NiAg<sub>4</sub> [Immm, #71], on the lattice of AuAg4; r2SCAN; elastic Debye temperature 185.8 K
Pt<sub>3</sub>Ag<sub>5</sub> [Cmmm, #65]; PBEsol; elastic Debye temperature 237.4 K
LiGeBiSe<sub>3</sub> [P3m1, #156]; rev-vdW-DF2; elastic Debye temperature 224.8 K
Pd<sub>2</sub>InPb<sub>3</sub> [Fmm2, #42]; PBEsol; elastic Debye temperature 180.9 K
Hf<sub>2</sub>CrZn [P4/mmm, #123]; PBEsol; elastic Debye temperature 269.3 K
GaAl<sub>4</sub>As<sub>5</sub> [I-4m2, #119]; GFN1-xTB (tight binding); elastic Debye temperature 309.4 K
NbIr [Pnma, #62]; PBEsol; elastic Debye temperature 252.3 K
HfIrSi [Pnma]; r2SCAN; elastic Debye temperature 393.1 K [observed: Debye temperature = 325 K (polycrystal, calorimetric, T³ term of the normal-state heat capacity below 5 K)]
SrSn<sub>2</sub>Te<sub>3</sub> [P-3m1, #164]; HSE12; elastic Debye temperature 215.1 K
MoPdSe<sub>4</sub> [P2<sub>1</sub>/c, #14]; PBEsol; elastic Debye temperature 338.5 K
CrRh [R-3m, #166]; MACE-MPA-0 (machine-learned potential) (remark: not the ground state); elastic Debye temperature 475.3 K
BaYSe<sub>2</sub>F [P4/mmm, #123]; LDA; elastic Debye temperature 292.0 K
CrRu<sub>2</sub>ZnHg [Pmmn, #59]; PBEsol; elastic Debye temperature 279.1 K
FeSc<sub>2</sub>Si<sub>2</sub> [Immm, #71]; PBEsol; elastic Debye temperature 595.8 K
Al<sub>2</sub>MoO<sub>6</sub> [P-31m, #162]; PBEsol; elastic Debye temperature 917.1 K
BiGaO<sub>2</sub>S [P4mm, #99]; r2SCAN; elastic Debye temperature 339.6 K
CaB<sub>2</sub>O<sub>4</sub> [Cccm, #66]; PBEsol; elastic Debye temperature 750.7 K
LaVSe<sub>4</sub> [I4<sub>1</sub>/a, #88]; optPBE-vdW; elastic Debye temperature 175.2 K
Na<sub>2</sub>ZnBr<sub>2</sub>I<sub>2</sub> [P1, #1]; r2SCAN; elastic Debye temperature 84.21 K
NaSrSbCl<sub>6</sub> [P312, #149], on the lattice of NaCaSbCl6; r2SCAN; elastic Debye temperature 190.2 K
BaAs [P6<sub>3</sub>/mmc, #194]; vdW-DF-C09; elastic Debye temperature 193.4 K
Sr2MgSe3 [P-3m1], on the lattice of Sr2MgS3; r2SCAN; elastic Debye temperature 321.9 K
SrPtCuZn [R3m, #160]; r2SCAN; elastic Debye temperature 223.3 K
NaRhS<sub>2</sub> [R3m, #160]; BEEF-vdW; elastic Debye temperature 326.8 K
MgPbSnS<sub>3</sub> [P3m1, #156]; r2SCAN; elastic Debye temperature 288.9 K
HfCrN [P4/nmm, #129]; r2SCAN (remark: doubtful); elastic Debye temperature 493.9 K
Hf<sub>5</sub>C<sub>4</sub>N [Immm, #71]; r2SCAN; elastic Debye temperature 568.5 K
Nb6Cr5Ni [Immm], on the lattice of Nb6Mo5Ni; PBEsol; elastic Debye temperature 311.4 K
Ge<sub>7</sub>C [Pm, #6]; SevenNet-0 (machine-learned potential) (remark: doubtful: it relaxed to a cell whose proportions differ from the given one's by over 8%); elastic Debye temperature 234.4 K
Al<sub>2</sub>SeS [P2/m, #10]; PBEsol; elastic Debye temperature 252.1 K
MgB<sub>2</sub>GeN<sub>4</sub> [I-42m, #121]; SG4; elastic Debye temperature 939.9 K
Ta<sub>2</sub>Nb<sub>3</sub>Ag [Cmmm, #65]; PBEsol; elastic Debye temperature 285.9 K